Crystal	Space group	System	Method	Remark	Result	experimental value
ordered Ga₀.₅Al₀.₅As	C222	neutral interstitial Cu atom (Cuᵢ), 24-atom cell	PBEsol+D3(BJ)	-	theoretical largest energy gap near the Fermi level 0.343 eV; theoretical ε(lowest unoccupied) − ε(highest occupied) 0.000 eV	-
indium gallium phosphide (In₂GaP₃)	P3m1	neutral In on the Ga site (In_Ga) (site 2 of 2), 36-atom cell	PBEsol	-	theoretical largest energy gap near the Fermi level 0.621 eV; theoretical ε(lowest unoccupied) − ε(highest occupied) 0.621 eV	-
3R-CuInO₂	-	-	PBEsol	-	theoretical largest energy gap near the Fermi level 0.358 eV; theoretical ε(lowest unoccupied) − ε(highest occupied) 0.358 eV	-
zinc blende Si₀.₅Ge₀.₅	F4̄3m	-	r2SCAN	-	theoretical largest energy gap near the Fermi level 0.775 eV; theoretical ε(lowest unoccupied) − ε(highest occupied) 0.775 eV	Si0.5Ge0.5 (alloy, amorphous): optical gap 1.43 eV (film, hydrogenated a-Si,Ge:H, about 50 at.% Ge, magnetron sputtered, Tauc plot)
Li₃LaCSe	Cm	P substituting for Se (P_Se), 1 in 4	PBE	-	theoretical largest energy gap near the Fermi level 1.489 eV; theoretical ε(lowest unoccupied) − ε(highest occupied) 0.000 eV	-
ordered Sc₀.₆Al₀.₄N	R3̄m	-	MS2	-	theoretical largest energy gap near the Fermi level 0.626 eV; theoretical ε(lowest unoccupied) − ε(highest occupied) 0.626 eV	-
ordered MoS₀.₅Se₁.₅	P3m1	neutral missing S atom (v_S), under -1% of biaxial strain in the (0001) plane, 24-atom cell	HSE06@PBE	-	theoretical largest energy gap near the Fermi level 0.566 eV; theoretical ε(lowest unoccupied) − ε(highest occupied) 0.566 eV	-
MnAlO3	P-1	Sn substituting for Mn, 1 in 6	PBE	doubtful	theoretical largest energy gap near the Fermi level 0.528 eV	-
monoclinic HfO2	P21/c	-	HSE06@PBE	-	theoretical largest energy gap near the Fermi level 5.811 eV; theoretical ε(lowest unoccupied) − ε(highest occupied) 5.811 eV	band gap 5.9 eV
MgCd₂PAs	P3m1	neutral missing Cd atom (v_Cd) (next to 3 As, 3 Cd and 1 P), 30-atom cell	PBE0	-	theoretical largest energy gap near the Fermi level 0.848 eV; theoretical ε(lowest unoccupied) − ε(highest occupied) 0.000 eV	-
Zr₂GeSiO₈	Cmm2	neutral missing O atom (v_O) (site 2 of 4), 24-atom cell	PBE+rVV10L	-	theoretical largest energy gap near the Fermi level 1.784 eV; theoretical ε(lowest unoccupied) − ε(highest occupied) 1.784 eV	-
yttrium lutetium scandium oxide (Y₂LuScO₆)	R3	Ca substituting for Y (Ca_Y) (site 2 of 2), 1 in 8	PBE	-	theoretical largest energy gap near the Fermi level 4.588 eV; theoretical ε(lowest unoccupied) − ε(highest occupied) 0.000 eV	-
CdHgZn₂Se₂Te₂	Pm	Sb substituting for Zn (Sb_Zn) (site 1 of 2), 25% Sb	WC	-	theoretical largest energy gap near the Fermi level 0.247 eV; theoretical ε(lowest unoccupied) − ε(highest occupied) 0.000 eV	-
MgCdS2	R-3m	neutral S vacancy, 28-atom cell	r2SCAN	-	theoretical largest energy gap near the Fermi level 1.835 eV; theoretical ε(lowest unoccupied) − ε(highest occupied) 1.835 eV	-
Mg₄GeSiO₈	P3m1	neutral O interstitial (Oᵢ), 28-atom cell	HSE06@PBE	-	theoretical largest energy gap near the Fermi level 4.934 eV; theoretical ε(lowest unoccupied) − ε(highest occupied) 4.934 eV	-
bromargyrite (AgBr)	-	Se substituting for Br (Se_Br), 1 in 16	PBEsol	-	theoretical largest energy gap near the Fermi level 0.369 eV; theoretical ε(lowest unoccupied) − ε(highest occupied) 0.000 eV	undoped AgBr (Fm-3m): band gap 2.5 eV (powder, UV-vis diffuse reflectance)
VSeO₄	P2₁/c	neutral missing O atom (Va_O) (next to 1 Se and 2 V), 48-atom cell	r2SCAN	-	theoretical largest energy gap near the Fermi level 0.893 eV; theoretical ε(lowest unoccupied) − ε(highest occupied) 0.893 eV	-
SnGe₇SSe₇	Pm	-	HSEsol	-	theoretical largest energy gap near the Fermi level 1.073 eV; theoretical ε(lowest unoccupied) − ε(highest occupied) 1.073 eV	-
tantalum niobium oxide (TaNbO₅)	P2/m	W substituting for Nb (W_Nb), 1 in 4	WC	-	theoretical largest energy gap near the Fermi level 1.731 eV; theoretical ε(lowest unoccupied) − ε(highest occupied) 0.000 eV	-
NaHF₂	I4/mcm	-	HSE06	-	theoretical largest energy gap near the Fermi level 9.560 eV; theoretical ε(lowest unoccupied) − ε(highest occupied) 9.560 eV	-
CdZnSeTe	Cm	-	r2SCAN	-	theoretical largest energy gap near the Fermi level 0.649 eV; theoretical ε(lowest unoccupied) − ε(highest occupied) 0.649 eV	-
Na₂CdSiO₄	C222₁	neutral interstitial He atom (Heᵢ), 32-atom cell	LAK	-	theoretical largest energy gap near the Fermi level 3.075 eV; theoretical ε(lowest unoccupied) − ε(highest occupied) 3.075 eV	-
indium gallium aluminum oxide (InGaAl₂O₆)	R3	neutral In on the Al site (In_Al) (site 2 of 2), 40-atom cell	PBEsol+D3(BJ)	-	theoretical largest energy gap near the Fermi level 3.048 eV; theoretical ε(lowest unoccupied) − ε(highest occupied) 3.048 eV	-
SnTiS4	P-3m1	-	r2SCAN+rVV10	-	theoretical largest energy gap near the Fermi level 0.637 eV; theoretical ε(lowest unoccupied) − ε(highest occupied) 0.637 eV	-
InGa2Al3N6	P1	neutral N vacancy (site 1 of 6), 24-atom cell	LDA	-	theoretical largest energy gap near the Fermi level 1.673 eV; theoretical ε(lowest unoccupied) − ε(highest occupied) 0.000 eV	-
ordered Hg₀.₅Zn₀.₅S	R3m	neutral interstitial O atom (Oᵢ), 28-atom cell	HSE06	-	theoretical largest energy gap near the Fermi level 1.513 eV; theoretical ε(lowest unoccupied) − ε(highest occupied) 1.513 eV	-
HfSSe	Cm	-	rev-vdW-DF2	-	theoretical largest energy gap near the Fermi level 0.681 eV; theoretical ε(lowest unoccupied) − ε(highest occupied) 0.681 eV	-
WTe2	-	sheet	HSEsol	-	theoretical largest energy gap near the Fermi level 1.529 eV; theoretical ε(lowest unoccupied) − ε(highest occupied) 1.529 eV	-
GaTeCl	Pnnm	neutral Te interstitial (Teᵢ), 24-atom cell	PBE+D3(BJ)	-	theoretical largest energy gap near the Fermi level 1.367 eV; theoretical ε(lowest unoccupied) − ε(highest occupied) 1.367 eV	-
B₂AsSb	R3m	-	HSE06@PBE	-	theoretical largest energy gap near the Fermi level 1.283 eV; theoretical ε(lowest unoccupied) − ε(highest occupied) 1.283 eV	-
lithium zinc chloride (Li₂ZnCl₄)	I4₁/amd	S substituting for Cl (S_Cl), 1 in 16	optB88-vdW	doubtful	theoretical largest energy gap near the Fermi level 2.971 eV	-
copper indium aluminum oxide (Cu₂InAlO₄)	P3̄m1	neutral Cu on the In site (Cu_In), 32-atom cell	B3LYP	-	theoretical largest energy gap near the Fermi level 1.303 eV; theoretical ε(lowest unoccupied) − ε(highest occupied) 0.968 eV; largest on-site spin moment 0.876 Bohr magnetons	-